paramelaconite (Cu4O3), -2.4% biaxial strain in the (110) plane, other dimensions held by DFT-HSE06 -> largest spin moment on one atom 0.722 μB [measured: Cu4O3 (I41/amd): ordered moment = 0.46 μB (for Cu, on Cu²⁺, the only magnetic site, by neutron diffraction, on a natural single crystal)]
EuCu2Al3 (space group P6/mmm) by r2SCAN+SOC -> largest spin moment on one atom 6.374 μB, largest orbital moment on one atom, in size 0.452 μB
Ca2CrNbO6 (space group C2/m) by DFT-PBEsol -> largest spin moment on one atom 2.529 μB
nickel germanate (space group Fd-3m), at 7.5 GPa by DFT-r2SCAN -> largest spin moment on one atom 1.651 μB, median energy of the optical transitions 8.105 eV [measured: Ni2GeO4 (cubic, Fd-3m) at ambient pressure: ordered moment = 2.2 μB (for Ni, 4.2 K)]
chromium selenide bromide (space group C2/m), spins 120° spiral by r2SCAN+rVV10 -> largest spin moment on one atom 2.828 μB, energy relative to the parallel start 71.83 meV per Cr atom
neptunium tetrabromide (space group I41/amd) by DFT-r2SCAN -> largest spin moment on one atom 3.088 μB
thortveitite-type manganese pyroarsenate, spins ferromagnetic by PBEsol+U -> largest spin moment on one atom 4.213 μB
FePb4S2Te3 (space group I4mm) by TASK -> largest spin moment on one atom 3.578 μB
CaMg2NiSe4 (space group Fmmm) by DFT-PBEsol (remark: doubtful: it relaxed to a cell whose proportions differ from the given one's by over 8%) -> largest spin moment on one atom 0.784 μB
BaIrPtO6 (space group P312), +1% biaxial strain in the (0001) plane by DFT-r2SCAN -> largest spin moment on one atom 1.361 μB, energy relative to the unstrained cell 1.822 meV/atom, mean in-plane stress, positive in tension 2.062 GPa
lead manganese tungstate (space group C2/m), spins up-up-down by BEEF-vdW -> largest spin moment on one atom 4.411 μB, energy relative to the parallel start -18.72 meV per Mn atom
SrRuFeO6 (space group P-31c), -1.5% biaxial strain in the (0001) plane by M05 (remark: doubtful) -> largest spin moment on one atom 2.700 μB
Pb2FeNbO6 (space group Fm-3m), +1.6% uniaxial strain along [110] by DFT-HSE06 (remark: not the ground state) -> largest spin moment on one atom 4.244 μB, energy relative to the unstrained cell 2.047 meV/atom, uniaxial stress, positive in tension 3.445 GPa [measured: unstrained PbFe0.5Nb0.5O3 (alloy, rhombohedral perovskite, R3): ordered moment = 0.8 μB (polycrystal, for Fe, 77 K, neutron diffraction)]
monoclinic iron(III) niobate (space group P2/c), +2% biaxial strain in the (001) plane, other dimensions held by mBJ -> largest spin moment on one atom 4.163 μB
oxygen (space group P42/mnm) by TASK -> largest spin moment on one atom 0.842 μB
PuO (space group R-3m) by TM -> largest spin moment on one atom 4.839 μB
CmO2 (space group Fm-3m) by DFT-r2SCAN -> largest spin moment on one atom 5.960 μB
Tl2FeFCl3 (space group Immm) by DFT-r2SCAN (remark: not the ground state) -> largest spin moment on one atom 3.510 μB
MgMnMo2O8 (space group P2), -0.5% biaxial strain in the (010) plane by PBEsol+U -> largest spin moment on one atom 4.536 μB
ZrCrSb (space group Pnma), +1.6% uniaxial strain along [010] by PBEsol+SOC -> largest spin moment on one atom 2.808 μB, largest orbital moment on one atom, in size 0.003 μB
Pd2MnGa (space group Fm-3m), on the lattice of Co2MnGa by DFT-PBEsol -> largest spin moment on one atom 3.232 μB
Fe6Al2N (space group P4/mmm) by DFT-HSE06 -> largest spin moment on one atom 2.798 μB
TlUF6 (space group R-3) by HSEsol -> largest spin moment on one atom 1.073 μB
C10H22MnN4O16P4 (space group P-1), at 5 GPa by r2SCAN+rVV10 -> largest spin moment on one atom 4.343 μB